First-principles data

Q: What does PBEsol give for the neutral N$_{i}$ defect in Zr-Bi compound ZrBi [P2$_1$3] (Zr-rich limit, 32-atom supercell)?
A: The formation energy E$_f$ is -0.8 eV.

Q: What does rVV10 give for a neutral Ag vacancy (next to 8 Ag and 4 Au) in Au2Ag7InSn2 [Amm2] (36-atom cell) (remark: doubtful)?
A: The electronic density of states near the Fermi level (within about 0.4 eV) is 0.303 states/eV per atom.

Task: estimate the HSE06+D3 result for a sheet of NiO2 [R-3m] (2 layers).
Answer: electron affinity χ 6.8 eV

Task: estimate the PET-OMat-S (machine-learned potential) result for the neutral Se$_{Ge}$ defect (site 2 of 3) in Ge$_3$Sb$_2$Se$_2$Te$_4$ [Cm] (relative to the pure elements, supercell of 33 atoms) (remark: doubtful: it includes the strain energy of another functional's geometry).
Answer: formation energy E$_f$ 1.0 eV

Q: What does r2SCAN give for the (010) facet of mercury zinc selenide (HgZn$_2$Se$_3$) [Cc] (thickness t = 18.5 Å)?
A: The calculated energy band gap is 1.3 eV.

Task: estimate the PBEsol result for the Ni-Ag-Al compound NiAg$_2$Al$_5$ [R3m].
Answer: C33 166.3 GPa, C44 42.23 GPa, Voigt-Reuss-Hill Poisson ratio ν$_{VRH}$ 0.326, longitudinal sound velocity v$_l$ (polycrystalline) 5.355 km s⁻¹, polycrystalline transverse sound velocity 2.718 km s⁻¹ and elastic-constant Debye temperature T$_D$ 364.9 K

Task: estimate the rVV10 result for the Ag$_{Mg}$ defect in magnesium tetraboride (MgB$_4$) [Pnma] (1/8 substitution) (remark: doubtful: it includes the strain energy of another functional's geometry).
Answer: ΔE$_{sub}$ 2.3 eV

Q: What does HSE06 give for the (001) facet of zirconium nitride (Zr$_4$N$_5$) [C2/m] (thickness t = 20.4 Å)?
A: The workfunction is 3.4 eV.

Q: What does r2SCAN-L give for the Hg$_{Al}$ defect in V-Al compound VAl$_{12}$ [Im$\bar{3}$] (1/24 substitution) (remark: doubtful: it includes the strain energy of another functional's geometry)?
A: The ΔE$_{sub}$ is 1.1 eV.

Task: estimate the HISS result for the neutral v$_{Si}$ defect (4-fold site) in calcium copper gallium silicide (Ca$_2$Cu$_4$GaSi$_3$) [P$\bar{4}$m2] (calculated in a cell of 30 atoms).
Answer: electronic density of states near the Fermi level (within about 0.4 eV) 0.335 states/eV per atom

Q: What does PBEsol give for S substituting for O (2-fold site) in CaIn2As2O7 [R32] (14.3% S)?
A: The calculated largest eigenvalue gap in the neighborhood of the Fermi level is 1.794 eV and the calculated energy separation between the highest filled and lowest empty states is 1.794 eV.

Q: What does MS-PBEl give for the (001) facet of Ta-Nb compound TaNb$_2$ [I4/mmm] (thickness t = 4.9 Å)?
A: The workfunction is 3.5 eV.

Q: What does r2SCAN+SOC give for the (110) facet of Sc-Ru-Sn compound Sc$_2$RuSn [P4/mmm] (thickness t = 9.1 Å)?
A: The γ$_{surf}$ is 1.4 J/m².

Q: What does PBEsol give for a neutral Mo-on-Mn antisite in Mo2CrMn3 [R-3m] (24-atom cell, from the pure elements)?
A: The formation energy E$_f$ is 1.1 eV.

As measured, bulk TiO2 (anatase, I41/amd) has a band gap of 3.2 eV.
Q: What does HSE06 give for the (010) surface of baddeleyite-type TiO2 [P21/c] (4.9 Å film)?
A: The calculated energy band gap is 4.4 eV.

As measured, CdS (P63mc) has an electron affinity of 4.8 eV (single crystal, photoemission).
Task: estimate the TASK result for the (010) facet of cadmium monosulfide (CdS) [Pmmn] (thickness t = 19.1 Å).
Answer: electron affinity χ 3.3 eV

Q: What does r2SCAN give for the (110) surface of SrHN [I4mm] (10.6 Å film)?
A: The IP is 2.4 eV.

Task: estimate the r2SCAN result for mercury niobium fluoride (Hg$_2$NbF$_6$) [P$\bar{3}$1m].
Answer: length of lattice vector a 4.981 Å and c 7.000 Å

Q: What does PBEsol give for the (101) surface of PrAgSb2 [P4/nmm] (4.0 Å film)?
A: The nearest-neighbor distance averaged over all atoms is 2.896 Å, the vertical distance between the film's topmost and bottommost nuclei is 3.711 Å and the shortest interatomic distance is 2.758 Å.

Task: estimate the r2SCAN+rVV10 result for the (100) facet of yttrium nickel germanide (YNiGe$_2$) [Cmcm] (thickness t = 4.0 Å).
Answer: electronic density of states near the Fermi level (within about 0.2 eV) 0.683 states/eV per atom

Q: What does LDA give for CuInSn [F-43m]?
A: The electronic density of states near the Fermi level (within about 0.2 eV) is 0.369 states/eV per atom and the average band velocity magnitude at E$_F$ is 11.91 10⁵ m/s.

Q: What does PBEsol+DMFT give for the (11$\bar{2}$0) facet of MnPbTeO$_6$ [P312] (thickness t = 7.7 Å) (remark: not the ground state)?
A: The maximum dynamically screened moment of a d shell in the paramagnetic state is 2.945 μ_B and the largest instantaneous d-shell moment m$_{inst}$ is 3.132 μ_B.

Task: estimate the vdW-DF3-opt2 result for the (100) facet of Sc-Sn-Bi compound Sc$_5$SnBi$_4$ [I4/m] (thickness t = 9.4 Å) (remark: doubtful: it includes the strain energy of another functional's geometry).
Answer: γ$_{surf}$ 0.9 J/m²

Task: estimate the r2SCAN result for the (100) facet of MgAl$_2$GeO$_6$ [C2/c] (thickness t = 7.9 Å).
Answer: IP 7.7 eV

Task: estimate the PBEsol result for tetragonal Au2 Hf1 N2 Zr5 [I4/mmm].
Answer: average volume per atom 17 Å³/atom

Q: What does PBEsol give for the (010) facet of barium scandium gold telluride (BaScAuTe$_3$) [P2$_1$/m] (thickness t = 13.0 Å)?
A: The γ$_{surf}$ is 0.5 J/m².

Task: estimate the r2SCAN result for the (100) surface of Mg2C3 [Pnnm] (7.9 Å film).
Answer: IP 4.6 eV

Q: What does r2SCAN give for the neutral v$_{Ni}$ defect in Sc-Ni-Ga compound Sc$_2$NiGa [P4/mmm] (calculated in a cell of 32 atoms)?
A: The electronic density of states near the Fermi level (within about 0.4 eV) is 0.583 states/eV per atom.

Q: What does r2SCAN+rVV10 give for neutral antisite chromium on the iridium sublattice (site 2 of 2) in Cr1 Ir6 Ti1 [P-6m2] (24-atom cell)?
A: The spin polarization ratio near the Fermi energy is 12.33 % and the largest single-site spin moment (m$_{max}$) is 2.552 μ_B.

Q: What does PBEsol give for NbRu5 [Cmmm] (remark: without LO-TO splitting)?
A: The ω$_{max}$(Γ) is 239 cm⁻¹.

Q: What does r2SCAN give for the O$_{N}$ defect (site 3 of 4) in Ti$_2$W$_5$C$_3$N$_4$ [P3m1] (dopant: O, 25%)?
A: The length of lattice vector a is 2.893 Å, the c is 19.84 Å, the average distance from the impurity site to the 6 nearest atoms is 2.231 Å and the per-atom volume change ΔV/V$_0$ is 0.440 %.

Q: What does r2SCAN give for the (010) surface of Ag2SnTiS4 [Pmn21] (13.1 Å film)?
A: The γ$_{surf}$ is 0.2 J/m².